Relaxed structures from a DFT study of Mo on Si's site in ZrSiO4 (I41/amd)

They can include metastable forms and reference structures, such as a clean host or a free molecule. Learned potentials proposed many of the starting structures, and made any amorphous part.

A periodic cell (MoO168Si41Zr42, charge -2, atomic moments summing to 1.9 μB), relaxed in r2SCAN:
252
Lattice="-13.2452 0 5.988 -6.6226 -13.2452 0 3.3113 3.3113 14.9701" pbc="T T T"
O -4.514 -8.263 0.301
Si -3.312 -4.958 0.744
O -6.631 -12.849 0.92
O -6.737 -10.286 0.916
O -9.88 -12.808 1.826
O -3.311 -6.175 1.818
O -3.317 -3.74 1.817
Si -6.624 -4.968 2.24
Zr -3.306 -1.643 2.246
Mo -6.227 -11.593 2.329
O -5.399 -8.304 2.643
O -1.231 -1.665 2.646
O -7.843 -8.295 2.671
O -5.403 -1.655 2.673
O -12.004 -11.591 3.32
O -7.842 -4.97 3.317
O -5.405 -4.966 3.314
O -7.812 -11.525 3.53
Si -6.611 -8.312 3.729
Zr -9.934 -4.97 3.741
Zr -3.311 -4.966 3.735
Si -6.623 -1.661 3.744
Zr -9.828 -11.587 3.779
O -9.942 -9.489 4.175
O -9.928 -7.052 4.173
O -3.315 -7.041 4.176
O -9.931 -2.876 4.165
O -3.315 -2.882 4.171
O -3.312 -0.45 4.182
O -13.244 -9.494 4.812
O -6.566 -9.507 4.833
O -13.226 -7.055 4.806
O -6.614 -7.073 4.794
O -6.631 -2.884 4.81
O -6.63 -0.443 4.814
O -0.259 -0.561 4.937
Zr -13.231 -11.593 5.228
Si -9.932 -8.274 5.243
Zr -13.243 -4.967 5.245
Zr -6.623 -4.983 5.229
Si -9.944 -1.655 5.239
Zr -6.646 -11.65 5.34
Si -3.328 -1.668 5.252
O -15.324 -11.623 5.636
O -11.184 -11.585 5.693
O -17.758 -11.533 5.657
O -11.149 -4.964 5.661
O -8.714 -4.963 5.664
O -4.535 -4.966 5.66
O -2.091 -4.962 5.663
O -8.759 -11.62 5.762
O -11.15 -8.272 6.318
O -8.712 -8.281 6.315
O -4.516 -8.268 6.331
O -15.315 -8.232 6.285
O -11.158 -1.673 6.312
O -4.56 -1.657 6.31
O -8.723 -1.645 6.308
O -2.146 -1.72 6.367
Si -16.531 -11.558 6.723
Zr -13.244 -8.286 6.735
Zr -6.613 -8.299 6.727
Si -9.934 -4.958 6.738
Si -3.314 -4.966 6.728
Zr -6.64 -1.655 6.737
Zr -13.257 -1.625 6.688
Si -9.991 -11.595 6.783
O -6.629 -6.197 7.146
O -13.26 -10.371 7.165
O -6.688 -10.353 7.226
O -13.24 -6.193 7.154
O -13.238 -3.757 7.158
O -6.631 -3.757 7.15
O -6.637 0.432 7.163
O -0.005 0.414 7.229
O -16.401 -10.31 7.743
O -9.974 -10.367 7.847
O -9.933 -6.182 7.805
O -3.303 -6.185 7.799
O -3.333 -3.755 7.811
O -9.938 -3.741 7.813
O -9.98 0.454 7.785
O -3.369 0.43 7.851
Si -13.276 -11.593 8.241
Zr -16.553 -8.275 8.221
Zr -9.93 -8.277 8.239
Zr -3.303 -8.274 8.246
Si -13.244 -4.972 8.226
Si -6.632 -4.978 8.219
Zr -3.332 -1.656 8.244
Zr -9.954 -1.633 8.25
Si -0.017 1.658 8.269
O -7.847 -1.676 8.642
O -14.456 -8.257 8.653
O -12.02 -8.28 8.662
O -7.847 -8.262 8.664
O -5.399 -8.28 8.665
O -5.417 -1.662 8.661
O -1.231 -1.669 8.672
O -12.044 -1.605 8.694
O -14.476 -11.612 9.322
O -12.042 -11.588 9.306
O -14.467 -4.982 9.297
O -12.024 -4.992 9.299
O -7.848 -4.974 9.296
O -5.411 -4.979 9.287
O -1.238 1.641 9.339
O 1.216 1.678 9.319
Zr -16.685 -11.568 9.713
Si -13.244 -8.28 9.728
Si -6.624 -8.276 9.729
Zr -9.94 -4.961 9.728
Zr -3.314 -4.957 9.706
Si -13.29 -1.66 9.746
Si -6.641 -1.659 9.726
Si 0 -1.656 9.729
Zr -3.341 1.659 9.754
O -18.585 -12.256 9.886
O -16.573 -9.468 10.132
O -3.304 -7.045 10.147
O -3.321 -2.863 10.147
O -9.814 -0.462 10.146
O -9.929 -9.491 10.171
O -9.932 -7.054 10.158
O -9.952 -2.889 10.168
O -3.32 -0.431 10.17
O -13.243 -9.496 10.803
O -6.635 -9.496 10.801
O -13.242 -7.065 10.803
O -6.626 -7.053 10.798
O -13.235 -2.928 10.773
O -6.642 -2.88 10.794
O -6.629 -0.449 10.808
O 0 -0.437 10.801
Zr -13.287 -11.595 11.213
Si -16.559 -8.272 11.225
Si -9.933 -8.269 11.235
Si -3.305 -8.262 11.225
Zr -13.244 -4.979 11.219
Zr -6.628 -4.965 11.215
Si -9.927 -1.651 11.226
Si -3.317 -1.653 11.232
Zr -0.012 1.658 11.229
O -8.718 -4.965 11.649
O -4.536 -4.91 11.603
O -2.084 -4.907 11.6
O 2.081 1.606 11.628
O -15.304 -11.566 11.711
O -11.156 -4.979 11.651
O -4.547 1.659 11.657
O -2.106 1.658 11.666
O -17.781 -11.368 11.839
O -15.332 -8.282 12.293
O -11.153 -8.27 12.304
O -8.716 -8.267 12.31
O -4.545 -8.256 12.267
O -8.723 -1.677 12.321
O -4.538 -1.656 12.3
O -2.091 -1.651 12.295
O -11.166 -1.616 12.281
Zr -13.245 -8.29 12.724
Zr -6.624 -8.275 12.725
Si -9.937 -4.964 12.723
Si -3.308 -4.912 12.664
Zr -13.277 -1.681 12.729
Zr -6.629 -1.652 12.724
Zr -0.001 -1.653 12.718
Si -3.33 1.659 12.73
Si -16.515 -11.535 12.776
O -6.637 -10.375 13.136
O -13.237 -6.2 13.146
O -6.625 -6.175 13.136
O -13.239 -3.764 13.141
O -6.636 -3.741 13.134
O -0.019 0.434 13.144
O -13.23 -10.365 13.163
O -6.614 0.429 13.158
O -3.302 -6.153 13.669
O -9.945 -10.364 13.8
O -9.933 -6.183 13.796
O -9.947 -3.743 13.792
O -3.31 -3.712 13.756
O -3.321 0.44 13.802
O -9.915 0.455 13.822
O -16.448 -10.347 13.886
Zr -9.927 -8.275 14.232
Zr -3.333 -8.253 14.186
Si -13.238 -4.98 14.214
Si -6.632 -4.956 14.21
Zr -3.315 -1.651 14.23
Zr -9.942 -1.641 14.216
Si -6.612 1.653 14.222
Si -0.015 1.656 14.214
O -14.456 -8.265 14.649
O -5.44 -8.29 14.587
O -12.025 -1.668 14.649
O -5.408 -1.655 14.646
O -1.219 -1.645 14.641
O -12.017 -8.278 14.65
O -7.849 -8.28 14.672
O -7.846 -1.659 14.653
O -14.461 -4.97 15.276
O -12.022 -4.973 15.29
O -7.85 -4.97 15.283
O -5.418 -4.923 15.276
O -7.82 1.642 15.306
O 1.203 1.639 15.275
O -5.393 1.654 15.297
O -1.23 1.67 15.29
Zr -3.313 -4.998 15.649
Si -13.237 -8.277 15.719
Si -6.6 -8.278 15.722
Zr -9.926 -4.967 15.717
Si -6.624 -1.661 15.721
Zr -9.925 1.655 15.725
Zr -3.312 1.663 15.724
O -9.928 -9.495 16.147
O -9.927 -7.057 16.144
O -9.931 -2.882 16.142
O -3.313 -2.859 16.13
O -9.938 -0.45 16.138
O -16.553 -9.494 16.166
O -3.312 -0.422 16.152
O -13.241 -9.499 16.788
O -13.236 -7.054 16.786
O -6.581 -7.053 16.784
O -13.238 -2.876 16.787
O -6.626 -2.877 16.795
O -6.612 -0.441 16.793
Si -9.907 -8.275 17.223
Zr -13.238 -4.964 17.204
Zr -6.601 -4.979 17.212
Si -9.934 -1.664 17.214
Zr -6.621 1.653 17.212
O -11.143 -4.961 17.636
O -8.704 -4.97 17.635
O -8.713 1.605 17.613
O -4.531 1.658 17.642
O -15.32 -8.26 18.266
O -11.145 -8.275 18.276
O -11.154 -1.663 18.285
O -8.712 -1.658 18.284
Zr -13.24 -8.275 18.713
Si -9.921 -4.966 18.708
Si -9.939 1.621 18.678
O -13.223 -6.172 19.12
O -13.245 -3.738 19.118
O -6.645 2.871 19.13
O -9.939 2.865 19.68
O -9.937 0.415 19.765
Si -13.23 -4.953 20.195
O -12.027 -1.653 20.629

A periodic cell (MoO168Si41Zr42, charge -4), relaxed in r2SCAN:
252
Lattice="-13.2452 0 5.988 -6.6226 -13.2452 0 3.3113 3.3113 14.9701" pbc="T T T"
O -4.537 -8.225 0.307
Si -3.309 -4.973 0.757
O -6.599 -10.208 0.985
O -6.421 -12.788 1.073
O -9.952 -12.82 1.817
O -3.306 -6.197 1.829
O -3.29 -3.748 1.822
Si -6.615 -4.945 2.24
Zr -3.21 -1.629 2.276
Mo -5.982 -11.301 2.503
O -5.442 -8.302 2.668
O -7.88 -8.22 2.658
O -5.368 -1.644 2.668
O -1.126 -1.47 2.672
O -12.011 -11.578 3.332
O -7.839 -4.954 3.306
O -5.394 -4.954 3.31
O -7.863 -11.64 3.359
Si -6.668 -8.256 3.735
Zr -9.933 -4.974 3.73
Zr -3.3 -4.978 3.736
Si -6.59 -1.65 3.736
Zr -9.784 -11.597 3.765
O -9.912 -2.89 4.124
O -9.948 -9.476 4.156
O -3.319 -7.065 4.173
O -9.95 -7.048 4.181
O -3.282 -2.888 4.163
O -3.311 -0.461 4.209
O -13.255 -9.484 4.815
O -6.684 -9.458 4.814
O -13.263 -7.047 4.822
O -6.631 -7.028 4.796
O -6.597 -2.882 4.795
O -6.63 -0.436 4.812
Zr -6.652 -11.685 5.136
O -0.587 -0.541 5.093
Zr -13.231 -11.587 5.239
Si -9.949 -8.279 5.242
Zr -6.616 -4.965 5.236
Si -9.901 -1.68 5.209
Zr -13.247 -4.932 5.254
Si -3.313 -1.689 5.264
O -17.732 -11.646 5.564
O -8.71 -4.982 5.65
O -11.207 -11.599 5.721
O -15.331 -11.546 5.67
O -8.761 -11.532 5.726
O -11.147 -4.971 5.66
O -4.521 -4.975 5.655
O -2.081 -4.942 5.665
O -15.353 -8.329 6.322
O -11.17 -8.288 6.314
O -8.738 -8.276 6.324
O -4.536 -8.294 6.308
O -11.12 -1.705 6.255
O -8.677 -1.731 6.266
O -4.568 -1.665 6.303
O -2.191 -1.845 6.43
Si -16.584 -11.656 6.711
Zr -13.26 -8.28 6.744
Zr -6.633 -8.328 6.717
Si -9.925 -4.991 6.726
Si -3.305 -4.976 6.731
Zr -6.63 -1.649 6.738
Si -9.977 -11.591 6.765
Zr -13.194 -1.533 6.76
O -13.271 -3.751 7.118
O -6.612 -3.767 7.148
O -13.266 -10.361 7.169
O -6.635 -10.353 7.204
O -13.259 -6.185 7.174
O -6.629 -6.206 7.151
O -6.666 0.435 7.174
O 0.054 0.378 7.296
O -9.837 0.323 7.705
O -16.81 -10.427 7.757
O -9.982 -10.376 7.85
O -9.939 -6.213 7.793
O -3.298 -6.206 7.789
O -9.893 -3.788 7.806
O -3.363 -3.787 7.837
O -3.324 0.423 7.83
Si -6.624 -11.584 8.248
Zr -16.592 -8.332 8.246
Zr -9.944 -8.294 8.24
Zr -3.321 -8.294 8.229
Si -6.627 -4.988 8.219
Si -13.244 -4.932 8.214
Zr -9.938 -1.699 8.217
Zr -3.328 -1.673 8.25
Si -13.309 -11.583 8.252
O -11.976 -1.822 8.594
O -7.819 -1.724 8.631
O -14.481 -8.27 8.657
O -12.038 -8.258 8.662
O -7.856 -8.277 8.669
O -5.405 -8.272 8.667
O -5.4 -1.652 8.671
O -1.235 -1.687 8.701
O -12.05 -11.597 9.295
O -14.513 -11.547 9.324
O -12.016 -4.959 9.279
O -7.842 -4.987 9.299
O -5.413 -4.988 9.294
O -14.453 -4.914 9.305
O -1.23 1.667 9.329
O 1.21 1.699 9.345
Zr -16.933 -11.741 9.663
Si -6.629 -8.278 9.73
Si -13.262 -8.236 9.734
Zr -9.938 -4.984 9.719
Zr -3.321 -4.973 9.711
Si -6.632 -1.662 9.728
Si 0.004 -1.66 9.74
Zr -3.34 1.65 9.742
Si -13.104 -1.3 9.758
O -12.208 0.286 9.759
O -16.583 -9.51 10.117
O -9.777 -0.555 10.119
O -9.939 -9.5 10.173
O -9.932 -7.069 10.156
O -3.318 -7.051 10.151
O -9.917 -2.962 10.201
O -3.324 -2.876 10.164
O -3.311 -0.434 10.173
O -13.237 -9.454 10.809
O -6.636 -9.49 10.813
O -6.628 -7.056 10.801
O -13.26 -7.006 10.791
O -6.624 -2.883 10.799
O -13.087 -2.748 10.757
O -6.638 -0.448 10.806
O 0.003 -0.436 10.81
Zr -13.322 -11.571 11.196
Si -16.569 -8.319 11.207
Si -9.931 -8.279 11.238
Si -3.313 -8.269 11.236
Zr -6.632 -4.969 11.217
Zr -13.227 -4.831 11.185
Si -9.914 -1.704 11.229
Si -3.312 -1.655 11.235
Zr -0.003 1.662 11.227
O -11.157 -4.992 11.647
O -4.543 -4.93 11.612
O -2.094 -4.921 11.614
O 2.096 1.642 11.639
O -4.545 1.661 11.646
O -17.773 -11.576 11.704
O -8.715 -4.998 11.661
O -2.098 1.657 11.666
O -15.249 -11.596 11.81
O -15.348 -8.306 12.289
O -11.149 -8.262 12.306
O -8.711 -8.273 12.308
O -4.547 -8.271 12.283
O -8.712 -1.701 12.329
O -11.146 -1.604 12.292
O -4.532 -1.649 12.302
O -2.089 -1.649 12.303
Zr -13.252 -8.254 12.706
Zr -6.603 -8.281 12.737
Si -9.942 -4.974 12.721
Si -3.32 -4.934 12.678
Zr 0.006 -1.652 12.731
Zr -13.305 -1.64 12.725
Zr -6.629 -1.64 12.722
Si -9.925 1.658 12.738
Si -3.331 1.663 12.721
O -13.242 -6.184 13.145
O -6.627 -6.181 13.143
O -13.241 -3.749 13.129
O -6.643 -3.743 13.134
O -6.617 -10.376 13.151
O -13.2 -10.342 13.161
O -6.577 0.428 13.168
O 0.015 0.434 13.158
O -3.323 -6.164 13.697
O -3.325 -3.71 13.748
O -16.572 -10.369 13.829
O -9.937 -10.361 13.796
O -9.943 -6.186 13.803
O -9.953 -3.75 13.788
O -9.948 0.444 13.836
O -3.317 0.444 13.797
Zr -9.929 -8.273 14.231
Si -13.246 -4.965 14.204
Si -6.648 -4.957 14.209
Zr -9.955 -1.641 14.216
Zr -3.312 -1.639 14.226
Si -6.601 1.67 14.21
Si 0.02 1.655 14.234
Zr -3.294 -8.276 14.295
O -14.467 -8.269 14.639
O -12.02 -8.259 14.646
O -5.415 -8.297 14.64
O -7.847 -1.659 14.648
O -5.403 -1.669 14.647
O -7.842 -8.273 14.655
O -12.008 -1.698 14.686
O -1.219 -1.648 14.653
O -14.467 -4.954 15.274
O -12.033 -4.954 15.289
O -7.868 -4.963 15.279
O -5.436 -4.927 15.274
O -7.826 1.666 15.282
O -5.386 1.667 15.298
O -1.208 1.654 15.29
O 1.236 1.658 15.304
Zr -3.337 -4.951 15.643
Si -13.245 -8.269 15.707
Si -6.613 -8.283 15.731
Zr -9.943 -4.961 15.719
Si -6.627 -1.662 15.713
Zr -9.937 1.663 15.721
Zr -3.278 1.675 15.727
O -16.556 -9.488 16.147
O -9.923 -9.481 16.145
O -9.926 -7.048 16.149
O -9.927 -2.878 16.147
O -3.301 -2.835 16.129
O -3.305 -0.409 16.145
O -9.927 -0.437 16.153
O -13.237 -9.492 16.774
O -13.246 -7.045 16.773
O -6.613 -7.042 16.77
O -13.247 -2.873 16.812
O -6.635 -2.875 16.792
O -6.617 -0.436 16.773
Si -9.905 -8.266 17.233
Zr -13.251 -4.961 17.21
Zr -6.628 -4.983 17.215
Si -9.931 -1.657 17.218
Zr -6.605 1.658 17.195
O -11.159 -4.961 17.64
O -8.726 -4.948 17.641
O -8.702 1.657 17.623
O -4.501 1.659 17.63
O -15.32 -8.267 18.257
O -11.151 -8.267 18.277
O -11.155 -1.66 18.284
O -8.709 -1.661 18.284
Zr -13.242 -8.279 18.703
Si -9.941 -4.953 18.718
Si -9.927 1.652 18.7
O -13.264 -6.172 19.117
O -13.228 -3.744 19.14
O -6.57 2.857 19.109
O -9.926 0.422 19.746
O -9.95 2.886 19.729
Si -13.251 -4.968 20.208
O -12.034 -1.673 20.629

A periodic cell (MoO168Si41Zr42, charge -3, atomic moments summing to 1 μB), relaxed in r2SCAN with forces of up to 0.11 eV/Å left:
252
Lattice="-13.2452 0 5.988 -6.6226 -13.2452 0 3.3113 3.3113 14.9701" pbc="T T T"
O -4.533 -8.229 0.303
Si -3.304 -4.969 0.756
O -6.63 -10.228 0.98
O -6.417 -12.795 1.093
O -9.928 -12.812 1.831
O -3.302 -6.193 1.826
O -3.287 -3.746 1.824
Si -6.613 -4.949 2.24
Zr -3.214 -1.632 2.274
Mo -6.053 -11.36 2.484
O -5.428 -8.318 2.657
O -7.866 -8.236 2.656
O -5.367 -1.645 2.671
O -1.117 -1.473 2.668
O -12.005 -11.582 3.328
O -7.836 -4.958 3.307
O -5.392 -4.957 3.309
O -7.842 -11.58 3.391
Si -6.651 -8.268 3.731
Zr -9.93 -4.974 3.731
Zr -3.298 -4.976 3.738
Si -6.592 -1.653 3.736
Zr -9.817 -11.594 3.769
O -9.905 -2.886 4.13
O -9.952 -9.486 4.158
O -9.944 -7.054 4.176
O -3.317 -7.073 4.165
O -3.276 -2.881 4.161
O -3.306 -0.452 4.209
O -13.25 -9.492 4.814
O -6.653 -9.482 4.799
O -13.261 -7.054 4.819
O -6.622 -7.042 4.794
O -6.607 -2.882 4.798
O -6.628 -0.437 4.811
O -0.583 -0.546 5.081
Zr -6.653 -11.711 5.168
Zr -13.228 -11.589 5.239
Si -9.944 -8.282 5.24
Zr -6.614 -4.971 5.233
Zr -13.246 -4.94 5.247
Si -9.905 -1.673 5.211
Si -3.31 -1.684 5.265
O -17.737 -11.623 5.577
O -8.708 -4.985 5.648
O -15.322 -11.559 5.677
O -11.194 -11.596 5.707
O -8.76 -11.544 5.724
O -11.146 -4.972 5.659
O -4.518 -4.974 5.652
O -2.08 -4.945 5.662
O -15.348 -8.332 6.32
O -11.164 -8.287 6.313
O -8.73 -8.286 6.317
O -4.532 -8.296 6.309
O -11.125 -1.703 6.26
O -8.69 -1.694 6.281
O -4.567 -1.664 6.3
O -2.189 -1.838 6.432
Si -16.571 -11.634 6.706
Zr -13.253 -8.282 6.741
Zr -6.627 -8.332 6.715
Si -9.922 -4.992 6.725
Si -3.304 -4.976 6.729
Zr -6.627 -1.655 6.738
Si -9.975 -11.592 6.767
Zr -13.197 -1.572 6.759
O -6.626 -6.21 7.147
O -13.271 -3.756 7.12
O -6.616 -3.77 7.146
O -13.261 -10.364 7.167
O -6.635 -10.364 7.196
O -13.257 -6.188 7.169
O -6.66 0.434 7.173
O 0.055 0.382 7.281
O -9.941 0.367 7.743
O -16.811 -10.424 7.769
O -9.935 -6.213 7.794
O -3.296 -6.206 7.788
O -9.889 -3.786 7.802
O -3.359 -3.786 7.835
O -3.335 0.423 7.832
O -9.984 -10.377 7.85
Si -13.313 -11.584 8.249
Zr -16.579 -8.316 8.238
Zr -9.938 -8.294 8.241
Zr -3.318 -8.291 8.228
Si -6.626 -4.992 8.217
Si -13.242 -4.94 8.216
Zr -9.939 -1.703 8.217
Si -0.001 1.657 8.25
Zr -3.329 -1.675 8.252
O -11.972 -1.839 8.591
O -7.822 -1.713 8.63
O -14.476 -8.275 8.655
O -12.034 -8.261 8.659
O -7.852 -8.282 8.665
O -5.403 -8.279 8.663
O -5.403 -1.655 8.668
O -1.233 -1.683 8.699
O -14.533 -11.559 9.307
O -12.067 -11.595 9.307
O -12.013 -4.963 9.278
O -7.84 -4.989 9.299
O -5.411 -4.989 9.293
O -14.451 -4.919 9.305
O -1.231 1.661 9.327
O 1.212 1.694 9.344
Zr -16.854 -11.737 9.722
Si -6.627 -8.281 9.728
Si -13.257 -8.242 9.732
Zr -9.934 -4.986 9.722
Zr -3.318 -4.972 9.71
Si -6.633 -1.662 9.727
Si 0.006 -1.66 9.739
Zr -3.341 1.649 9.745
Si -13.097 -1.321 9.759
O -12.18 0.272 9.759
O -16.59 -9.52 10.118
O -3.316 -7.051 10.149
O -9.752 -0.543 10.128
O -9.938 -9.503 10.172
O -9.929 -7.07 10.156
O -9.916 -2.951 10.191
O -3.322 -2.876 10.164
O -3.312 -0.433 10.173
O -13.24 -9.462 10.805
O -6.634 -9.493 10.812
O -6.625 -7.059 10.799
O -13.254 -7.014 10.791
O -6.624 -2.882 10.798
O -13.084 -2.755 10.76
O -6.64 -0.447 10.804
O 0.007 -0.436 10.81
Zr -13.315 -11.575 11.202
Si -16.569 -8.321 11.205
Si -9.93 -8.281 11.237
Si -3.312 -8.27 11.23
Zr -6.629 -4.971 11.215
Zr -13.224 -4.843 11.186
Si -9.907 -1.704 11.231
Si -3.311 -1.655 11.235
Zr -0.003 1.66 11.23
O -11.153 -4.991 11.647
O -4.539 -4.933 11.611
O -2.09 -4.922 11.615
O 2.097 1.648 11.646
O -17.778 -11.566 11.699
O -15.294 -11.599 11.747
O -8.711 -4.995 11.659
O -4.548 1.659 11.651
O -2.1 1.656 11.663
O -15.346 -8.307 12.283
O -11.149 -8.268 12.305
O -8.71 -8.276 12.309
O -4.542 -8.275 12.284
O -8.709 -1.708 12.332
O -2.087 -1.65 12.303
O -11.143 -1.598 12.287
O -4.531 -1.648 12.303
Zr -13.25 -8.257 12.705
Zr -6.607 -8.283 12.733
Si -9.938 -4.975 12.722
Si -3.317 -4.934 12.677
Zr 0.008 -1.653 12.729
Zr -13.303 -1.649 12.726
Zr -6.627 -1.645 12.723
Si -9.929 1.66 12.741
Si -3.329 1.662 12.722
O -13.239 -6.186 13.142
O -6.623 -6.184 13.144
O -13.24 -3.752 13.129
O -6.638 -3.744 13.133
O -13.223 -10.35 13.152
O -6.615 -10.376 13.151
O -6.601 0.432 13.16
O 0.014 0.435 13.159
O -3.316 -6.168 13.695
O -16.562 -10.37 13.826
O -9.934 -10.364 13.797
O -9.939 -6.188 13.802
O -9.952 -3.751 13.788
O -3.323 -3.715 13.751
O -9.943 0.443 13.83
O -3.313 0.444 13.798
Zr -9.927 -8.276 14.23
Si -13.244 -4.969 14.204
Si -6.643 -4.959 14.208
Zr -9.951 -1.645 14.217
Zr -3.309 -1.64 14.226
Si -6.608 1.668 14.212
Si 0.022 1.655 14.234
Zr -3.301 -8.268 14.269
O -14.466 -8.27 14.637
O -12.019 -8.266 14.643
O -5.409 -8.302 14.638
O -5.403 -1.662 14.646
O -7.836 -8.278 14.659
O -12.007 -1.694 14.681
O -7.846 -1.659 14.65
O -1.215 -1.648 14.653
O -14.465 -4.958 15.274
O -12.031 -4.958 15.288
O -7.863 -4.965 15.28
O -5.429 -4.928 15.273
O -7.828 1.664 15.288
O -5.388 1.665 15.291
O -1.202 1.66 15.296
O 1.24 1.657 15.305
Zr -3.331 -4.955 15.644
Si -13.244 -8.272 15.704
Si -6.606 -8.283 15.732
Zr -9.94 -4.963 15.718
Si -6.625 -1.66 15.714
Zr -9.936 1.662 15.725
Zr -3.278 1.672 15.725
O -16.554 -9.49 16.145
O -9.923 -9.484 16.145
O -9.926 -7.051 16.148
O -9.927 -2.878 16.146
O -3.301 -2.841 16.129
O -3.303 -0.412 16.145
O -9.927 -0.436 16.152
O -13.237 -9.493 16.775
O -13.244 -7.049 16.773
O -6.606 -7.045 16.776
O -13.243 -2.874 16.809
O -6.63 -2.874 16.792
O -6.616 -0.436 16.777
Si -9.905 -8.269 17.23
Zr -13.247 -4.961 17.205
Zr -6.622 -4.979 17.211
Si -9.928 -1.658 17.217
Zr -6.605 1.657 17.197
O -11.157 -4.967 17.637
O -8.721 -4.952 17.64
O -8.701 1.659 17.63
O -4.501 1.661 17.627
O -15.321 -8.269 18.257
O -11.146 -8.27 18.282
O -11.152 -1.659 18.285
O -8.706 -1.661 18.285
Zr -13.243 -8.278 18.695
Si -9.939 -4.961 18.715
Si -9.925 1.657 18.707
O -13.257 -6.176 19.116
O -13.222 -3.745 19.136
O -6.579 2.864 19.113
O -9.941 2.887 19.748
O -9.925 0.426 19.755
Si -13.246 -4.968 20.204
O -12.031 -1.67 20.627
